Calculated properties

Compound & Space group & Functional & Remark & Result & measured \\
\hline
cubic perovskite BaZrO3 & - & DFT-r2SCAN & - & lattice parameter a 4.206 angstrom & a = 4.18 Å (cubic perovskite, single crystal XRD) \\
NiNb2O6 & Pbcn & HSE06+D3 & D3 may have made this false & lattice parameter a 13.970 angstrom; b 5.642 angstrom; cell length c 4.979 angstrom & a = 14.032, b = 5.687, c = 5.033 Å (diffraction, on the paper's own axes) \\